{"compound": "TaMn2", "space_group": "P63/mmc", "expt.": "formation enthalpy -43.51 kJ/mol (C14 Laves, MgZn2-type, high-temperature direct synthesis calorimetry)", "method": "DFT (r2SCAN)", "formation energy per atom [eV/atom]": -0.10}
{"compound": "orthorhombic AlZnAsSe", "space_group": "Pmm2", "method": "hybrid DFT (HSE06)", "formation energy per atom [eV/atom]": -0.70}
{"compound": "hexagonal CuNi4Tb", "space_group": "P-6m2", "method": "DFT (r2SCAN)", "formation energy per atom [eV/atom]": -0.29}
{"compound": "triclinic W8Sc7FeSr16O48", "space_group": "P-1", "method": "r²SCAN+U", "atomic volume [Å³ per atom]": 12.9}
{"compound": "monoclinic Al3GaN4", "space_group": "Pm", "expt.": "Al0.75Ga0.25N (alloy, wurtzite, P63mc): band gap 5.25 eV (film, 300 K, deep-UV photoluminescence)", "method": "hybrid DFT (HSE06)", "calculated energy gap [eV]": 4.93}
{"compound": "monoclinic ScSr2SbO6", "space_group": "P2_1/c", "method": "DFT (r2SCAN)", "magnetic moment [μB per atom]": 0.00}
{"compound": "SbTe16Se7O56", "space_group": "Cm", "method": "HSE06+D3", "volumetric mass density [g/cm³]": 4.97, "energy relative to the most stable decomposition products [meV/atom]": 64}
{"compound": "orthorhombic Cs10SbAsS8Cl4", "space_group": "Imm2", "method": "HSEsol", "atomic volume [Å³ per atom]": 39.4}